gadolinium zirconate pyrochlore by PBE+U => unit-cell parameter a 10.64 angstrom [measured: a = 10.532 Å (pyrochlore)]
orthorhombic Nb$_{3}$WO$_{8}$ [Immm], 20 GPa by DFT-PBEsol => unit-cell parameter a 5.515 angstrom, unit-cell edge length b 6.835 angstrom, c lattice constant 6.852 angstrom, crystal density 7.593 g/cm3, mean NN distance 1.949 angstrom, minimum distance from Nb to its nearest neighbors 1.947 angstrom
orthorhombic W$_{2}$MoO$_{9}$ [Cmmm], +0.8% biaxial strain parallel to (100) by DFT-PBE => unit-cell parameter a 7.442 angstrom, unit-cell edge length b 12.99 angstrom, c lattice constant 3.860 angstrom, crystal density 5.406 g/cm3, mean NN distance 1.921 angstrom, minimum distance from W to its nearest neighbors 1.917 angstrom
monoclinic Mo$_{3}$CrN$_{4}$ [C2/m], [0001] axis strained uniaxially by +0.5% by DFT-PBEsol => unit-cell parameter a 4.853 angstrom, unit-cell edge length b 2.798 angstrom, c lattice constant 11.05 angstrom, crystal density 8.764 g/cm3, mean NN distance 2.110 angstrom, minimum distance from Mo to its nearest neighbors 2.155 angstrom
rhombohedral V$_{3}$MoO$_{6}$ [R3], [0001] axis strained uniaxially by +2.4% by DFT-PBE (remark: doubtful) => unit-cell parameter a 4.804 angstrom, c lattice constant 15.21 angstrom, crystal density 5.651 g/cm3, mean NN distance 1.981 angstrom, minimum distance from Mo to its nearest neighbors 2.064 angstrom, distance from Mo to its farthest first-shell neighbor 2.115 angstrom
orthorhombic Pb$_{2}$SnS$_{2}$Te [Immm], -3% biaxial strain parallel to (001) by DFT-PBEsol => unit-cell parameter a 4.119 angstrom, unit-cell edge length b 5.867 angstrom, c lattice constant 13.04 angstrom, crystal density 7.642 g/cm3, mean NN distance 2.911 angstrom, minimum distance from Sn to its nearest neighbors 2.878 angstrom
Y2GeSiO7 [Cm], +1% biaxial strain in the (001) plane by DFT-PBEsol => unit-cell parameter a 6.984 angstrom, unit-cell edge length b 9.132 angstrom, c lattice constant 4.795 angstrom, crystal density 4.340 g/cm3, mean NN distance 1.787 angstrom, minimum distance from O to its nearest neighbors 1.644 angstrom
monoclinic ordered Sn$_{0.5}$Ge$_{0.5}$Si$_{2}$N$_{4}$ [Pm], -3% biaxial strain parallel to (001) by DFT-PBE => unit-cell parameter a 7.649 angstrom, unit-cell edge length b 2.946 angstrom, c lattice constant 8.033 angstrom, crystal density 4.324 g/cm3, mean NN distance 1.757 angstrom, minimum distance from Ge to its nearest neighbors 1.826 angstrom
orthorhombic VW$_{3}$ [Cmmm], -1% biaxial strain parallel to (001) by DFT-PBEsol => unit-cell parameter a 3.080 angstrom, unit-cell edge length b 4.391 angstrom, c lattice constant 8.799 angstrom, crystal density 16.81 g/cm3, mean NN distance 2.647 angstrom, minimum distance from W to its nearest neighbors 2.635 angstrom
rhombohedral Li$_{2}$RhPtGa$_{4}$ [R$\bar{3}$m], -1% biaxial strain parallel to (0001) by DFT-PBE => unit-cell parameter a 4.297 angstrom, c lattice constant 21.49 angstrom, crystal density 8.563 g/cm3, mean NN distance 2.624 angstrom, minimum distance from Rh to its nearest neighbors 2.624 angstrom, distance from Rh to its farthest first-shell neighbor 2.634 angstrom
orthorhombic TiCu [Amm2], [100] axis strained uniaxially by -3% by DFT (r2SCAN) => unit-cell parameter a 4.291 angstrom, unit-cell edge length b 2.788 angstrom, c lattice constant 14.23 angstrom, crystal density 6.520 g/cm3, mean NN distance 2.607 angstrom, minimum distance from Cu to its nearest neighbors 2.521 angstrom [measured: unstrained TiCu (amorphous): density 6.25 g/cm³]
tetragonal IrCoAl$_{2}$ [P4/mmm] by DFT-PBEsol => unit-cell parameter a 2.921 angstrom, c lattice constant 5.796 angstrom, crystal density 10.25 g/cm3, mean NN distance 2.498 angstrom, minimum distance from Co to its nearest neighbors 2.473 angstrom, distance from Co to its farthest first-shell neighbor 2.473 angstrom
orthorhombic Au$_{4}$CuIn$_{2}$Sn [Pmm2] by DFT (r2SCAN) => unit-cell parameter a 3.531 angstrom, unit-cell edge length b 4.285 angstrom, c lattice constant 10.58 angstrom, crystal density 12.45 g/cm3, mean NN distance 2.764 angstrom, minimum distance from In to its nearest neighbors 2.648 angstrom
orthorhombic ordered Sc$_{0.5}$In$_{0.5}$N [Pmmn] by DFT-PBE => unit-cell parameter a 3.280 angstrom, unit-cell edge length b 4.624 angstrom, c lattice constant 6.485 angstrom, crystal density 6.340 g/cm3, mean NN distance 2.264 angstrom
Ag3As [Pmm2], -1% biaxial strain in the (001) plane by DFT (r2SCAN) => unit-cell parameter a 2.958 angstrom, unit-cell edge length b 4.646 angstrom, c lattice constant 5.180 angstrom, crystal density 9.296 g/cm3, mean NN distance 2.856 angstrom, minimum distance from As to its nearest neighbors 2.846 angstrom
H2CdGeO4 [Pm] by DFT-PBEsol => unit-cell parameter a 4.574 angstrom, unit-cell edge length b 3.033 angstrom, c lattice constant 5.147 angstrom, crystal density 5.844 g/cm3, mean NN distance 1.400 angstrom, conventional unit-cell parameter β 92.56 deg
trigonal ordered Ga$_{0.5}$Al$_{0.5}$P$_{0.5}$Sb$_{0.5}$ [P3m1] by DFT-PBEsol => unit-cell parameter a 4.082 angstrom, c lattice constant 6.764 angstrom, crystal density 4.243 g/cm3, mean NN distance 2.446 angstrom, minimum distance from P to its nearest neighbors 2.373 angstrom, distance from P to its farthest first-shell neighbor 2.458 angstrom
trigonal Na$_{5}$LiF$_{6}$ [P$\bar{3}$m1] by DFT-PBE => unit-cell parameter a 3.260 angstrom, c lattice constant 16.05 angstrom, crystal density 2.650 g/cm3, mean NN distance 2.299 angstrom
CeScSi-type GdTiGe by DFT-PBEsol => unit-cell parameter a 4.002 angstrom, c lattice constant 15.47 angstrom, crystal density 7.444 g/cm3, mean NN distance 2.805 angstrom, minimum distance from Gd to its nearest neighbors 2.959 angstrom, distance from Gd to its farthest first-shell neighbor 3.648 angstrom [measured: a = 4.067, c = 15.475 Å (diffraction)]
orthorhombic TiNbSi$_{4}$ [F222] by DFT-PBEsol => unit-cell parameter a 4.778 angstrom, unit-cell edge length b 8.244 angstrom, c lattice constant 8.584 angstrom, crystal density 4.972 g/cm3, mean NN distance 2.535 angstrom, minimum distance from Si to its nearest neighbors 2.519 angstrom
orthorhombic Co$_{3}$NiIn$_{2}$ [Amm2] by DFT-PBEsol => unit-cell parameter a 3.909 angstrom, unit-cell edge length b 3.451 angstrom, c lattice constant 11.94 angstrom, crystal density 9.593 g/cm3, mean NN distance 2.516 angstrom
CaF2-type nickel disilicide, 4 GPa by DFT-PBE => unit-cell parameter a 5.405 angstrom, crystal density 4.833 g/cm3, mean NN distance 2.340 angstrom, minimum distance from Ni to its nearest neighbors 2.340 angstrom, distance from Ni to its farthest first-shell neighbor 2.340 angstrom, dilatation ΔV/V -2.504 % [measured: NiSi2 (Fm-3m) at ambient pressure: density 4.86 g/cm³; NiSi2 (cubic Fm-3m) at ambient pressure: a = 5.406 Å (diffraction)]
In5PAs4 [Cm] by DFT (r2SCAN) => unit-cell parameter a 14.23 angstrom, unit-cell edge length b 4.294 angstrom, c lattice constant 10.51 angstrom, crystal density 5.380 g/cm3, mean NN distance 2.612 angstrom, conventional unit-cell parameter β 119.5 deg
tetragonal K$_{3}$TaO$_{8}$ [I$\bar{4}$2m] by DFT (r2SCAN) => unit-cell parameter a 6.812 angstrom, c lattice constant 7.767 angstrom, crystal density 3.928 g/cm3, mean NN distance 1.838 angstrom, minimum distance from K to its nearest neighbors 2.672 angstrom, distance from K to its farthest first-shell neighbor 2.772 angstrom [measured: a = 6.8 Å (powder X-ray diffraction)]
A15 Mo$_{3}$Al [Pm$\bar{3}$n] by DFT-PBE => unit-cell parameter a 4.968 angstrom, crystal density 8.527 g/cm3, mean NN distance 2.557 angstrom [measured: a = 4.95 Å (A15), density 8.2 g/cm³]
rhombohedral ordered Ge$_{0.75}$Si$_{0.25}$O$_{2}$ [R$\bar{3}$] by DFT-PBEsol => unit-cell parameter a 6.523 angstrom, c lattice constant 8.167 angstrom, crystal density 6.190 g/cm3, mean NN distance 1.848 angstrom, minimum distance from Ge to its nearest neighbors 1.888 angstrom, distance from Ge to its farthest first-shell neighbor 1.954 angstrom
monoclinic ordered Ba$_{0.5}$Ca$_{0.5}$Sb$_{2}$ [Pm], +0.8% biaxial strain parallel to (001) by DFT-PBE => unit-cell parameter a 4.900 angstrom, unit-cell edge length b 4.408 angstrom, c lattice constant 9.432 angstrom, crystal density 5.559 g/cm3, mean NN distance 3.126 angstrom, minimum distance from Ca to its nearest neighbors 3.333 angstrom
MnSiCO [Cm], +0.75% biaxial strain in the (001) plane by DFT-PBE => unit-cell parameter a 5.386 angstrom, unit-cell edge length b 3.168 angstrom, c lattice constant 5.363 angstrom, crystal density 4.029 g/cm3, mean NN distance 1.861 angstrom, minimum distance from O to its nearest neighbors 1.765 angstrom
monoclinic ordered CdS$_{0.5}$Se$_{0.375}$Te$_{0.125}$ [Pm] by DFT-PBE => unit-cell parameter a 7.480 angstrom, unit-cell edge length b 4.322 angstrom, c lattice constant 14.35 angstrom, crystal density 5.060 g/cm3, mean NN distance 2.610 angstrom, conventional unit-cell parameter β 100.1 deg
rhombohedral InPbS [R$\bar{3}$m] by rev-vdW-DF2 => unit-cell parameter a 3.762 angstrom, c lattice constant 42.84 angstrom, crystal density 6.720 g/cm3, mean NN distance 2.696 angstrom, minimum distance from Pb to its nearest neighbors 3.040 angstrom, distance from Pb to its farthest first-shell neighbor 3.040 angstrom
tetragonal CaOsS$_{3}$ [I4/mcm] by DFT-PBE => unit-cell parameter a 5.892 angstrom, c lattice constant 11.05 angstrom, crystal density 5.654 g/cm3, mean NN distance 2.497 angstrom, minimum nearest-neighbour distance for Os 2.295 angstrom
cubic Cu$_{12}$As$_{4}$S$_{13}$ [I$\bar{4}$3m] by DFT-PBEsol => unit-cell parameter a 10.05 angstrom, crystal density 4.841 g/cm3, mean NN distance 2.228 angstrom, minimum distance from Cu to its nearest neighbors 2.204 angstrom, distance from Cu to its farthest first-shell neighbor 2.261 angstrom [measured: a = 10.19 Å (tetrahedrite, 298 K, X-ray diffraction), density 4.642 g/cm³ (tetrahedrite, 298 K, X-ray diffraction)]